Formula; Symmetry; System; Functional; Remark; Result; experiment
β-HgS; F-43m, no. 216; -; r²SCAN; -; "modulus of rigidity (Hill average) 14.54 GPa; E_Hill 40.31 GPa; stiffness matrix element C11 69.13 GPa; stiffness matrix element C12 54.25 GPa; stiffness matrix element C44 22.71 GPa; Hill-averaged Poisson ratio 0.387"; C11 81.3 GPa (β, 300 K), C12 62.2 GPa (cubic), C44 26.4 GPa (cubic)
Au2CuSn3; R-3c, no. 167; 1.5 GPa; r²SCAN; doubtful: the average over energy may be far from the value at the Fermi level itself, and can even change the other way; near-Fermi-level density of states (DOS, window half-width ≈ 0.4 eV) 0.328 states/eV per atom; -
In2Ga2PSbAs2; C2; at 2 GPa; PBE; doubtful: the gap is so narrow that the bands may be crossed or inverted; calculated minimum vertical band gap 0.032 eV; -
wurtzite GaP; -; +3% equibiaxial strain in (11-20); GW (G0W0@PBE); -; calculated band-gap energy 1.76 eV; GaP (P63mc): band gap 2.19 eV (nanostructure, film, 10 K, photoluminescence excitation)
ordered In0.5Al0.5N; P3m1, no. 156; +0.5% equibiaxial strain in (0001); GW (G0W0@PBEsol); -; calculated minimum vertical band gap 1.946 eV; In0.5Al0.5N (alloy, wurtzite, P63mc): optical gap 2.56 eV (film, sputtered on sapphire, degenerate n-type 10^20-10^21 cm-3, Burstein-Moss shifted)
Cd3STe5Zn3; Cm, no. 8; -1.5% (001) biaxial strain, out-of-plane dimension fixed; PBE; -; calculated band-gap energy 0.73 eV; -
AlLa2ScSe6; P4/mmm, no. 123; -; mBJ; doubtful; hole conductivity effective mass (directional harmonic mean) 0.652 m₀; -
ordered Ga0.5Al0.5N; P3m1, no. 156; -2.4% equibiaxial strain in (0001); HSE06@PBE; -; calculated minimum vertical band gap 3.943 eV; -
sulvanite-type Cu3Se4Ta; P-43m, no. 215; ε_[111] = +1.6%, uniaxial; PBEsol; -; low-frequency dielectric constant 7.7; -
rhombohedral BaO3Ti; -; -1.5% equibiaxial strain in (0001); PBEsol; -; calculated band-gap energy 2.14 eV; unstrained BaO3Ti (tetragonal perovskite): band gap 3.2 eV (approximate value)
alpha-CaF2; -; -; PBE0@PBE; -; calculated band-gap energy 10.30 eV; band gap 12.0 eV (298 K)
Cd3BeSe3Te; P3m1; -; PBEsol; -; electron effective mass 0.09 m₀; -
N4Nb3V; R-3m, no. 166; 15 GPa; PBEsol; -; "length of lattice vector a 3.006 Å; c-axis lattice parameter 29.43 Å; ρ_calc 8.344 g/cc; mean nearest-neighbor separation 2.112 Å; shortest Nb–X distance (X in the first shell) 2.148 Å; largest Nb–ligand distance in the first coordination shell 2.154 Å"; -
Cu2Ir; I4/mmm, no. 139; -1% equibiaxial strain in (110); LDA; -; V/N 11.9 Å³/atom; -
In6O12W; R-3, no. 148; -; LDA; -; calculated band-gap energy 1.95 eV; -
TaMoRu3Co3; P4mm; -; r²SCAN; -; near-Fermi-level density of states (DOS, window half-width ≈ 0.2 eV) 0.777 states/eV per atom; -